First-principles data

| Crystal | Space group | System | Theory | Remark | Result | experiment |
|---|---|---|---|---|---|---|
| sodium tantalum niobium oxide Na₂TaNbO₆ | #146 | +2% biaxial strain in the (0001) plane | GLLB-SC | doubtful | hole mass (harmonic mean over directions) 3.426 m_e | - |
| yttrium tantalum niobium oxide Y₂TaNbO₈ | #21 | - | GGA-PBE | - | lattice constant a 5.686 Å; lattice constant b 11.11 Å; lattice constant c 5.685 Å; density 5.359 g/cm³; mean distance to the nearest neighbour 2.025 Å; shortest distance from O to its first shell of neighbours 1.972 Å | - |
| ZrSnSe4 | - | sheet | GGA-PBEsol | - | density of states within about 0.2 eV of the Fermi level 0.200 states/eV per atom | - |
| ErPtCu₄ intermetallic | #216 | - | DFT-LDA | - | density 12.65 g/cm³; mean distance to the nearest neighbour 2.557 Å; lattice constant a 6.866 Å; mean distance from the Er site to its 16 nearest neighbours 2.879 Å | - |
| iridium | - | - | SCAN | - | volume 13.6 Å³ per atom | volume 14.15 Å³/atom (diffraction) |
| Na2CrF5 | C2/c | - | PBE+U | - | largest spin moment on one atom 2.910 μB | - |
| Mg4Zn3O7 | R3m | - | GGA-PBEsol | - | density 5.053 g/cm³; mean distance to the nearest neighbour 2.111 Å; lattice constant a 3.000 Å; lattice constant c 51.28 Å | - |
| Pt1 S2 Se2 Zr1 | - | 2D sheet, +4.5% uniaxial strain along a shortest lattice vector, other dimensions held | GFN1-xTB (tight binding) | - | computed band gap 0.48 eV | - |
| boron arsenide | - | 2D sheet | GGA-PBE | - | ionization energy 4.88 eV | - |
| wurtzite InN | P63mc | - | HSE06 hybrid DFT | - | computed band gap 0.75 eV | band gap 0.7 eV (300 K, direct) |
| S1 Se1 Zr1 | - | 2D sheet | RPBE | - | computed smallest direct gap 1.392 eV | - |
| Ba2ZrTiO6 | Amm2 | +2% biaxial strain in the (001) plane | GGA-PBEsol | - | electron effective mass 1.59 electron masses | - |
| bismuth oxybromide | #62 | +0.75% biaxial strain in the (001) plane | r2SCAN meta-GGA | - | lattice constant a 7.455 Å; lattice constant b 3.942 Å; lattice constant c 9.257 Å; density 7.443 g/cm³; mean distance to the nearest neighbour 2.457 Å; shortest distance from Bi to its first shell of neighbours 2.151 Å | unstrained BiOBr (tetragonal, E0_1 type, P4/nmm): density 8.082 g/cm³ |
| niobium titanium silicide NbTi₃Si₄ | #47 | - | DFT-LDA | - | volume 14.2 Å³ per atom | - |
| Bi2CuO4 | I4/mmm | on the lattice of Gd2CuO4 | GGA-PBE | - | density of states within about 0.2 eV of the Fermi level 0.277 states/eV per atom | - |
| tetragonal Mn₃Ga | - | - | PET-OMat-S (machine-learned potential) | - | formation energy -0.08 eV per atom | - |